* F2 H1 P1 (space group P212121, #19), -2.25% biaxial strain parallel to (001): rev-vdW-DF2 (remark: doubtful) electron effective mass 0.94 electron masses
* Al2PSb (space group R3m), at 2 GPa: DFT-PBE (remark: without LO-TO splitting) highest zone-center phonon 420 cm⁻¹
* Bi2 In2 Pd3 (space group C2/m, #12): DFT (r2SCAN) density of states within about 0.2 eV of the Fermi level 0.404 states/eV per atom
* Cd1 Cu2 O4 Sn1 (space group C2/m, #12), -1% biaxial strain parallel to (001): DFT-PBEsol lattice constant a 11.68 Å, lattice constant b 3.210 Å, lattice constant c 5.929 Å, density 6.391 g/cm³, mean distance to the nearest neighbour 1.911 Å, strain normal to the (001) plane 1.118 %
* TaNb3N4 (space group Imm2), -1.2% biaxial strain in the (001) plane: DFT-PBEsol density of states within about 0.2 eV of the Fermi level 0.195 states/eV per atom, energy relative to the unstrained cell 7.112 meV/atom, mean in-plane stress, positive in tension -8.985 GPa
* Mo3 Re1 S8 (space group P-6m2, #187): GFN1-xTB (tight binding) (remark: doubtful: it relaxed to a cell whose proportions differ from the given one's by over 8%) elastic constant C33 78.85 GPa, elastic constant C44 5.10 GPa, Poisson's ratio (Hill average) 0.343
* I6 Na1 Rb2 Sb1 (space group P4/mmm, #123): MACE-MPA-0 (machine-learned potential) formation energy -1.10 eV per atom
* S1 Sn3 Te2 (space group P-3m1, #164), +1% [0001] uniaxial strain: SevenNet-0 (machine-learned potential) volume 30.1 Å³ per atom
* tetragonal ZrO2, -1.6% biaxial strain parallel to (001): LAK volume 11.4 Å³ per atom; vs experiment: unstrained ZrO2 (P42/nmc): volume = 11.16 Å³/atom (diffraction)
* BeCdSeTe (space group R3m): DFT-PBE formation energy -0.15 eV per atom
* B2 CdAg: PET-MAD-S 1.6 (machine-learned potential) (remark: without LO-TO splitting) highest zone-center phonon 128 cm⁻¹
* Ta3SnS6 (space group P63/mcm), -3% biaxial strain in the (0001) plane: PW91 density of states within about 0.4 eV of the Fermi level 0.283 states/eV per atom
* Co3Ni2Si10 (space group C2/m), +4.5% shear strain between [100] and [010]: GFN1-xTB (tight binding) energy relative to the unstrained cell 1.687 meV/atom, shear stress 0.971 GPa
* Cd4 S3 Se1 (space group Pmm2, #25): Stillinger-Weber (force field) volume 25.5 Å³ per atom
* B3 Ga1 N2 Sb2 (space group Pmm2, #25): rVV10 density 4.851 g/cm³, mean distance to the nearest neighbour 1.709 Å, lattice constant a 3.432 Å, lattice constant c 5.913 Å, mean distance from the Sb site to its first shell of neighbours 2.207 Å
* As3 Ga4 Sb1 (space group Pmm2, #25): DFT-PBEsol volume 24.1 Å³ per atom